compound, symmetry, system, method, volume [Å³/atom], measured
AlCuC2O6, "R-3, rhombohedral", "biaxial ε∥ = +0.75%, (0001) plane", DFT (r2SCAN), 9.2, -
Zr2CaBaO6, "P4/mmm, tetragonal", -, rigid-ion Morse (force field), 14.4, -
LiRbIBr, "R3m, rhombohedral", -, DFT (PBEsol), 32.4, -
ZrHf3O8, "Cmmm, orthorhombic", P = 10 GPa, MACE-MPA-0 (machine-learned potential), 10.6, -
scandium aluminate, "R32, rhombohedral", "R32-type order, 88% pairs of dissimilar atoms", DFT (PBEsol), 10.0, "ScAlO3 (Pnma): volume = 9.30 Å³/atom (293 K, diffraction)"
Li6CSe, P-6m2, -, SCAN, 13.2, -
NbMoS4, P-6m2, +3% biaxial strain in the (0001) plane, GFN1-xTB (tight binding), 17.9, -
SiGe3, "P3m1, trigonal", -, Tersoff (force field), 21.9, -
cubic GaMo4Se8, -, "biaxial ε∥ = -0.8%, (001) plane", PET-OMat-S (machine-learned potential), 20.7, "unstrained GaMo4Se8 (F-43m): volume = 20.42 Å³/atom (300 K, diffraction)"
WNb3O8, "Cmmm, orthorhombic", -, DFT (PBEsol), 11.5, -
CsRbPtI6, F-43m, -2.4% biaxial strain in the (111) plane, revTPSS, 40.5, -
full-Heusler MnCo2Ge, -, -, DFT (PBE), 11.8, -
Lu2V3Ge4, P21/c, -, DFT (PBE), 16.8, -
ReBaO3, "P6_3mc, hexagonal", "biaxial ε∥ = +1%, (0001) plane", PET-OMAD-S (machine-learned potential), 15.3, -
Al2V3N, "P4_132, cubic", -, DFT (PBEsol), 11.8, -
Sn2Ir, "Fm-3m, cubic", P = 2 GPa, PET-OMat-S (machine-learned potential), 21.8, Sn2Ir (Fm-3m) at ambient pressure: volume = 21.22 Å³/atom (diffraction)